Simulation summary

At the DFT (PBEsol) level, Fe5Al6 (Immm) shows a net spin moment of 0.39 Bohr magnetons per atom.
According to DFT (PBEsol), inverse Heusler Fe₂CoGe has a net spin moment of 1.25 Bohr magnetons per atom. When it is measured, the saturation moment per atom is 1.35 μB (polycrystal, 5 K, SQUID magnetometry at 5 T).
According to DFT (PBEsol), Ag4 Bi1 Ni4 (I4/mmm, #139) has a net spin moment of 0.02 Bohr magnetons per atom.
According to hybrid DFT (HSE06), Ag1 Cu5 Ni2 (C2/m, #12) (+2% equibiaxial strain in (010)) has a net spin moment of 0.19 Bohr magnetons per atom.
According to hybrid DFT (HSE06), Cl6 Cr1 Cs2 In1 (Fm3̄m, #225) (remark: not the ground state) has a net spin moment of 0.30 Bohr magnetons per atom.
According to r²SCAN+D3(BJ), Hf1 S10 V1 Zr3 (P3m1, #156) has a net spin moment of 0.07 Bohr magnetons per atom.
At the DFT (PBEsol) level, Co1 Ge1 Ru1 Zr1 (F4̄3m, #216) shows a net spin moment of 0.25 Bohr magnetons per atom.
At the WC level, Co1 Fe3 Ni1 Pt5 (Pm, #6) shows a net spin moment of 1.34 Bohr magnetons per atom.